Calculated properties

When BaAgCuAs2 (I-4m2) is calculated with HSE06 hybrid DFT, the formation enthalpy is -0.57 eV atom⁻¹. When AuCoIn₃ (P3m1) is calculated with r2SCAN meta-GGA, the formation enthalpy is -0.05 eV atom⁻¹. When MgNi₂Pd₃ (P3̄m1) is calculated with r2SCAN meta-GGA, the formation enthalpy is -0.20 eV atom⁻¹. We ran DFT (PBEsol) on WHfO4 (Imm2) (remark: doubtful) and found that its formation enthalpy is -2.32 eV atom⁻¹. We ran r2SCAN+D3(BJ) on BaS₃Zr (Cmmm) and found that its formation enthalpy is -2.18 eV atom⁻¹. When BaCa₅HfO₈ (Immm) is calculated with MACE-MPA-0 (machine-learned potential), the formation enthalpy is -3.12 eV atom⁻¹. When chalcopyrite CdSiAs2 (I-42d) is calculated with DFT (PBEsol), the formation enthalpy is -0.09 eV atom⁻¹. Experiment gives it a formation enthalpy of -74.5 kJ/mol, or -0.193 eV/atom. We ran optB88-vdW on Cd₅S₄Se₂Sn (P3̄m1) (remark: doubtful: it includes the strain energy of another functional's geometry) and found that its formation enthalpy is -0.67 eV atom⁻¹. We ran GAM on CuGaMgPd (F4̄3m) and found that its formation enthalpy is -0.48 eV atom⁻¹. We ran AM05 on Ni₂ScZr (Fm3̄m) and found that its formation enthalpy is -0.42 eV atom⁻¹. When Hg₃MgSe₂Te₂ (R3m) is calculated with DFT (PBEsol), the formation enthalpy is -0.38 eV atom⁻¹. When Ag₂Ca (Imma) is calculated with optB88-vdW (remark: doubtful: it includes the strain energy of another functional's geometry), the formation enthalpy is -0.36 eV atom⁻¹. In the lab, it shows a formation enthalpy of -72.31 kJ/mol (KHg2 type, solution calorimetry). We ran r2SCAN meta-GGA on GeSiTi₂W₂ (P4mm) and found that its formation enthalpy is -0.37 eV atom⁻¹. We ran HSE06 hybrid DFT on Y3Sc2AlN6 (P4/mmm) and found that its formation enthalpy is -1.61 eV atom⁻¹. We ran MS2 on Ti6N (P-31m) (remark: doubtful: it includes the strain energy of another functional's geometry) and found that its formation enthalpy is -0.59 eV atom⁻¹. We ran LAK on MoPt2-type CrNi2 (Immm) (remark: doubtful: it includes the strain energy of another functional's geometry) and found that its formation enthalpy is 0.35 eV atom⁻¹. We ran optB88-vdW on BaP₂Pd₂ (I4/mmm) and found that its formation enthalpy is -0.77 eV atom⁻¹. We ran r2SCAN meta-GGA on P₄TaV₂W (Fmm2) and found that its formation enthalpy is -0.81 eV atom⁻¹. When MgSe₂Sn₂Te (P3m1) is calculated with BEEF-vdW, the formation enthalpy is -0.59 eV atom⁻¹. When Ag₂Cs₃I (P4/mmm) is calculated with r2SCAN meta-GGA, the formation enthalpy is -0.56 eV atom⁻¹. When CaRhAl4Si2 (P4/mmm) is calculated with HSE06 hybrid DFT (remark: doubtful: it includes the strain energy of another functional's geometry), the formation enthalpy is -0.61 eV atom⁻¹. When AlCoHf₄ (I422) is calculated with mBEEF, the formation enthalpy is -0.20 eV atom⁻¹. When HfSnS3Se (Cm) is calculated with r2SCAN+rVV10 (remark: doubtful: it includes the strain energy of another functional's geometry), the formation enthalpy is -1.19 eV atom⁻¹. We ran HSE06 hybrid DFT on Heusler CuRh₂Sn (Fm3̄m) (remark: doubtful: it includes the strain energy of another functional's geometry) and found that its formation enthalpy is -0.55 eV atom⁻¹. We ran r2SCAN meta-GGA on CdSnGe2As4 (I-4) and found that its formation enthalpy is 0.03 eV atom⁻¹. We ran DFT (PBEsol) on BiNaO₆Zr₂ (Imm2) and found that its formation enthalpy is -2.64 eV atom⁻¹. We ran DFT (PBEsol) on ReFePt (P3m1) (remark: not the ground state) and found that its formation enthalpy is 0.03 eV atom⁻¹. We ran r2SCAN meta-GGA on P₂SZr₂ (I4/mmm) and found that its formation enthalpy is -1.12 eV atom⁻¹. When CdNaRbS₄Sn (I4̄) is calculated with r2SCAN meta-GGA, the formation enthalpy is -1.02 eV atom⁻¹. We ran DFT (PBEsol) on GeO₄Pt (I4₁md) and found that its formation enthalpy is -1.16 eV atom⁻¹. We ran rVV10 on O₈Re₂W (P3̄m1) and found that its formation enthalpy is -1.73 eV atom⁻¹. When Sb₂ScTi₂Zr (I4mm) is calculated with TM, the formation enthalpy is -0.78 eV atom⁻¹.